Computed values

Task: estimate the PBE result for In on the Ag site in Ag2 Au1 (P-3m1, no. 164) (with 25% indium).
Answer: lattice parameter a 3.030 angstrom, unit-cell parameter c 7.136 angstrom, mean distance between the dopant and its 12 nearest neighbours 3.038 angstrom and volume change per atom 6.059 %

Task: estimate the PBE+D3(BJ) result for In1 Se4 V1 (P2/m, no. 10).
Answer: lattice parameter a 5.622 angstrom, unit-cell edge length b 3.491 angstrom, unit-cell parameter c 6.739 angstrom, mass density 6.058 g/cm³, avg. NN distance rNN 2.529 angstrom and angle β between the conventional lattice vectors a and c 93.28 °

Task: estimate the PBE result for Hf4C3N (P4/mmm) (under +1.6% of biaxial strain in the (001) plane).
Answer: lattice parameter a 4.693 angstrom and unit-cell parameter c 4.589 angstrom

Q: What does PBE give for La on the Sr site in cubic Laves phase SrPt2 (substitution level 1/8)?
A: The lattice parameter a is 7.878 angstrom, the mean distance between the dopant and its 16 nearest neighbours is 3.291 angstrom and the volume change per atom is -0.043 %.

Q: What does rev-vdW-DF2 give for GeBi2Te4 (R3m)?
A: The lattice parameter a is 4.353 angstrom, the unit-cell parameter c is 41.58 angstrom, the mass density is 7.310 g/cm³, the avg. NN distance rNN is 3.039 angstrom and the mean interlayer distance is 13.86 angstrom.
When GeBi2Te4 (hexagonal, R-3m) is measured, the density is 7.54 g/cm³.

Task: estimate the PBE result for Cs1 La1 Te3 Zn1 (Cmcm, no. 63).
Answer: lattice parameter a 4.600 angstrom, unit-cell edge length b 17.27 angstrom and unit-cell parameter c 12.24 angstrom
In experiments on it, a = 4.536, b = 16.62, c = 12.085 Å (153 K, diffraction, on the paper's own axes).

Q: What does PBE give for Al3 As3 In1 N1 (Pmm2, no. 25)?
A: The lattice parameter a is 3.962 angstrom, the unit-cell edge length b is 7.789 angstrom, the unit-cell parameter c is 5.475 angstrom, the mass density is 4.271 g/cm³, the avg. NN distance rNN is 2.222 angstrom and the average nearest-neighbor distance for aluminum atoms is 2.078 angstrom.

Q: What does r2SCAN give for Mn on the Fe site in CuAl2-type Zr2Fe (substitution level 1/8)?
A: The lattice parameter a is 6.229 angstrom, the unit-cell parameter c is 5.752 angstrom, the mean distance between the dopant and its 10 nearest neighbours is 2.740 angstrom and the volume change per atom is 0.148 %.

Q: What does PBE give for Al substituting for Zn (site 3 of 4) in MgZn2O3 (P3m1) (1 in 12)?
A: The lattice parameter a is 3.290 angstrom, the unit-cell parameter c is 15.75 angstrom, the mean distance between the dopant and its 4 nearest neighbours is 1.817 angstrom and the volume change per atom is -0.181 %.

Task: estimate the PBE+D3(BJ) result for a substitutional As dopant in Se (P3_121, no. 152) (substitution level 1/27).
Answer: lattice parameter a 4.036 angstrom, unit-cell parameter c 5.109 angstrom, mean distance between the dopant and its 2 nearest neighbours 2.474 angstrom and volume change per atom -2.156 %

Task: estimate the PBEsol result for Sb on the Si site (site 4 of 6) in C1 Si1 (Cm, no. 8) (with 16.7% antimony).
Answer: lattice parameter a 16.47 angstrom, unit-cell edge length b 3.136 angstrom, unit-cell parameter c 5.566 angstrom, mean distance between the dopant and its 2 nearest neighbours 2.121 angstrom and volume change per atom 6.744 %

Task: estimate the PBE result for a (100) surface slab of Ir1 O2 (film thickness ~11 Å).
Answer: lattice parameter a 3.180 angstrom, unit-cell edge length b 4.529 angstrom, avg. NN distance rNN 1.968 angstrom and geometric thickness (center to center of the outermost atoms) 11.01 angstrom

Q: What does PBEsol give for S on the Sb site in zincblende GaSb (F-43m, no. 216) (substitution level 1/16)?
A: The lattice parameter a is 6.097 angstrom, the mean distance between the dopant and its 4 nearest neighbours is 2.510 angstrom and the volume change per atom is -0.860 %.

Task: estimate the PBE result for Hf3 Sb2 W3 (R32, no. 155).
Answer: lattice parameter a 7.511 angstrom, unit-cell parameter c 9.271 angstrom, mass density 14.63 g/cm³, avg. NN distance rNN 2.736 angstrom and mean separation ⟨d⟩ between antimony and its 12 closest neighbors 2.977 angstrom

Task: estimate the PBEsol result for Ge on the N site (site 4 of 4) in α-Si3N4 (P31c, no. 159) (substitution level 1/16).
Answer: lattice parameter a 7.917 angstrom, unit-cell parameter c 5.644 angstrom, mean distance between the dopant and its 3 nearest neighbours 2.245 angstrom and volume change per atom 3.887 %

Q: What does PBE give for B2 C1 Lu1 Ni2 (I4/mmm, no. 139)?
A: The lattice parameter a is 3.477 angstrom, the unit-cell parameter c is 10.54 angstrom, the mass density is 8.498 g/cm³, the avg. NN distance rNN is 1.849 angstrom and the closest atom–atom distance is 1.493 angstrom.
Measurements on it find a = 3.464, c = 10.631 Å (diffraction).